DFT results

[SevenNet-l3i5 (machine-learned potential)] trigonal Ti3Sr2BaO9 (P-3m1, #164), +2.25% biaxial strain in the (0001) plane: volume = 13.0 Å³/atom
[GGA-PBEsol] rhombohedral Pb5Mg3S7Se (R3m, #160), +1.6% biaxial strain in the (0001) plane: volume = 23.2 Å³/atom
[GGA-PBE] monoclinic WSiC2 (Pm, #6): volume = 11.8 Å³/atom
[DFT-LDA] orthorhombic elemental selenium (Pmc21, #26), at 1.5 GPa: volume = 22.0 Å³/atom [experiment: Se (P21/c) at ambient pressure: volume 30.13 Å³/atom (diffraction)]
[GGA-PBEsol] trigonal ordered GaP0.5Sb0.5 (P3m1, #156): volume = 24.1 Å³/atom
[SevenNet-l3i5+D3(BJ) (machine-learned potential)] orthorhombic AlInPSb (Pmm2, #25): volume = 27.1 Å³/atom
[GGA-PBEsol] arsenopyrite-type cobalt diantimonide, +2% biaxial strain in the (001) plane: volume = 20.1 Å³/atom
[PET-OMat-S (machine-learned potential)] monoclinic V2TiLiO6 (Cm, #8), -2.4% biaxial strain in the (100) plane: volume = 10.7 Å³/atom
[PET-OMAD-S (machine-learned potential)] GaAl2P2As (Imm2): volume = 21.1 Å³/atom
[r²SCAN] orthorhombic NbV2TiSi4 (Pmm2, #25): volume = 14.2 Å³/atom
[AM05] Mo2Co (Fm-3m), at 6 GPa: volume = 14.7 Å³/atom
[PET-OMat-S (machine-learned potential)] orthorhombic GeTiO4 (Cmmm, #65): volume = 10.3 Å³/atom
[PET-OMat-S (machine-learned potential)] Ti2N2O (Cmc21): volume = 16.6 Å³/atom
[PET-OMat-S (machine-learned potential)] PdNi (R-3m): volume = 13.3 Å³/atom
[GGA-PBEsol] GeSi3C4 (P3m1), +1.5% biaxial strain in the (0001) plane: volume = 11.0 Å³/atom
[GGA-PBEsol] Rh4Ti3Al (Im-3m): volume = 14.2 Å³/atom